Simulation summary

SnSiO4 in Pmmm, at 5 GPa / PBE+D3(BJ) / average volume per atom 10.1 Å³/atom
CoRh in No. 187 / SevenNet-l3i5 (machine-learned potential) / average volume per atom 12.6 Å³/atom
gamma-molybdenum monocarbide, at 3 gigapascals / PET-OMat-S (machine-learned potential) / average volume per atom 10.3 Å³/atom
Zn2MgO3 in No. 44 / MACE-MPA-0 (machine-learned potential) / average volume per atom 12.3 Å³/atom
Sc3InGa2N6 in Cm, -0.75% biaxial strain in the (001) plane / MACE-MPA-0 (machine-learned potential) / average volume per atom 11.0 Å³/atom
TiHfSi4 in No. 38 / PET-OMat-S (machine-learned potential) / average volume per atom 15.4 Å³/atom
brookite (titanium dioxide) / Buckingham (force field) / average volume per atom 10.6 Å³/atom [experiment: volume 10.72 Å³/atom (diffraction)]
Ta2LiAgS6 in No. 65, at 6 gigapascals / GGA-PBEsol / average volume per atom 18.3 Å³/atom
Hf2LaNaO6 in No. 121, under uniaxial strain of -1% in the [001] direction / SevenNet-l3i5 (machine-learned potential) / average volume per atom 13.4 Å³/atom
TiHf3N4 in No. 221 / SevenNet-0 (machine-learned potential) / average volume per atom 11.3 Å³/atom
SnTlLiSb2 in No. 115 / MACE-MPA-0 (machine-learned potential) / average volume per atom 36.0 Å³/atom
WNbS2Se2 in No. 6, under uniaxial strain of -0.75% in the [010] direction / PBE+D3(BJ) / average volume per atom 19.2 Å³/atom